Simulation summary

PBE run on NaCl-type SnAs, (110)-oriented surface, thickness t = 12.1 Å finished: calculated band-gap energy = 0.00 eV
r²SCAN run on PdNiSi2 in P2_1/m, monoclinic, (001)-oriented surface, thickness t = 5.9 Å finished: E_vac − E_F = 4.64 eV
PBE0@PBE run on cristobalite-type BAsO4 in I-4, tetragonal finished: calculated largest energy gap near the Fermi level = 7.287 eV, calculated E_LUMO − E_HOMO = 7.287 eV
PET-OMat-S (machine-learned potential) run on ZrMo3Te8 in Pm, monoclinic, P_{Te} (site 3 of 8), sublattice concentration 1/16 (remark: doubtful: it includes the strain energy of another functional's geometry) finished: energy of substitution = 0.28 eV
r²SCAN run on SrCo2As2 in I4/mmm, tetragonal, (101)-oriented surface, thickness t = 3.7 Å (remark: doubtful) finished: E_vac − E_F = 4.39 eV
PBE+D3(BJ) run on InAlNSb in R3m, rhombohedral, (11-20)-oriented surface, thickness t = 5.9 Å (remark: doubtful: it includes the strain energy of another functional's geometry) finished: surface energy σ = 0.67 J m⁻²
PBE0@PBE run on B3Sb2As in Imm2, orthorhombic, (100)-oriented surface, thickness t = 7.2 Å finished: IP = 5.63 eV
PBEsol run on YNbO4 in P2/c, monoclinic, V_{O}× (3-fold site), vs. pure elements, 24 atoms/cell finished: energy of formation = 6.38 eV
SevenNet-0 (machine-learned potential) run on LaYSc2O6 in Pmn2_1, orthorhombic finished: speed of sound (shear waves, polycrystal) = 3.680 km s⁻¹, θ_D from elastic constants = 519.2 K
r²SCAN run on HfTiS4 in C2/c, sheet, 1 layer finished: calculated lowest direct bandgap = 0.851 eV
rev-vdW-DF2 run on TlInAl2Br8 in P-1, triclinic (remark: doubtful) finished: hole effective mass m_h* harmonically averaged over directions = 1.129 m0
PBEsol run on Tl2PbSnTe4 in C2/m, monoclinic, (100)-oriented surface, thickness t = 22.2 Å finished: average nearest-neighbor distance = 3.080 angstrom, slab thickness between the outermost nuclei = 21.44 angstrom, min. internuclear distance = 3.019 angstrom
rVV10 run on InTe in Fm-3m, cubic, (001)-oriented surface, thickness t = 15.7 Å finished: E_vac − E_F = 4.72 eV
PBEsol run on ordered Cs0.75Rb0.25Cl in Pm-3m, cubic finished: static dielectric constant = 6.3
LDA run on SnI2 in R-3m, rhombohedral finished: C44 = 5.94 GPa, VRH Poisson's ratio = 0.303
rev-vdW-DF2 run on BAs in P6_3/mmc, hexagonal, 2D form, 4-layer-thick film (remark: doubtful) finished: geometric thickness (center to center of the outermost atoms) = 11.21 angstrom
r²SCAN run on Fe3Co in Cmmm, orthorhombic, (010)-oriented surface, thickness t = 8.1 Å (remark: doubtful: it includes the strain energy of another functional's geometry) finished: surface energy σ = 2.58 J m⁻²
PBEsol run on HfTiN2 in P4/mmm, (110) surface, 6.6 Å film finished: DOS near E_F (about ±0.2 eV) = 0.413 states/eV per atom
PBE run on SrHfSe6, Hf_{Sr}× in a sheet, supercell size: 32 atoms finished: DOS near E_F (about ±0.4 eV) = 0.236 states/eV per atom
PBEsol+D3(BJ) run on fcc Au, (110)-oriented surface, thickness t = 13.0 Å (remark: doubtful: it includes the strain energy of another functional's geometry) finished: surface energy σ = 2.46 J m⁻² [experiment: Au (Fm-3m): mean surface energy 1.4 J/m² (solid-vapor)]
PBEsol run on Ti2V4TaNbSi8 in Amm2, orthorhombic finished: ΔE_f = -0.43 eV/atom
r²SCAN run on Ti3Ag in Pm-3m, (111) surface, 9.3 Å film finished: surface energy σ = 1.85 J m⁻²
r²SCAN run on Re3Co, (10-10) thin film, around 9 angstroms thick, outermost rhenium swapped out for molybdenum finished: calculated band-gap energy = 0.00 eV
PBE run on Ge4Si3C in P3m1, (11-20) surface, 3.8 Å film finished: average nearest-neighbor distance = 2.182 angstrom, slab thickness between the outermost nuclei = 2.603 angstrom, min. internuclear distance = 1.903 angstrom
LDA run on TlI in Fm-3m, cubic, (110)-oriented surface, thickness t = 15.1 Å finished: calculated band-gap energy = 2.26 eV [experiment: bulk TlI (Cmcm): band gap 2.87 eV (single crystal, 2 K, polarised reflectance)]
HSE06@PBE run on BiSbS3 in Cm, monoclinic, 2D form, layer number N = 1 finished: calculated lowest direct bandgap = 2.168 eV
PBE+D4 run on theta-Al2Cu in I4/mcm, tetragonal, (101)-oriented surface, thickness t = 5.7 Å (remark: doubtful: it includes the strain energy of another functional's geometry) finished: surface energy σ = 1.54 J m⁻²
PBEsol run on MnFe3 in P4/mmm, neutral H interstitial, under +1% of biaxial strain in the (001) plane, 32-atom cell (remark: doubtful) finished: DOS near E_F (about ±0.4 eV) = 1.520 states/eV per atom
r²SCAN run on fcc Ir, (110)-oriented surface, thickness t = 12.2 Å finished: surface energy σ = 3.09 J m⁻²
PW91 run on Si3Ge2Sn in Imm2, orthorhombic, (010)-oriented surface, slab thickness 4.0 Å, H-passivated finished: IP = 4.80 eV
LDA run on 4H-Ge, (0001)-oriented surface, slab thickness 13.3 Å, H-passivated finished: electron affinity χ = 4.26 eV
PBE+D3(BJ) run on TiMoS4 in Pm, monoclinic finished: calculated band-gap energy = 0.00 eV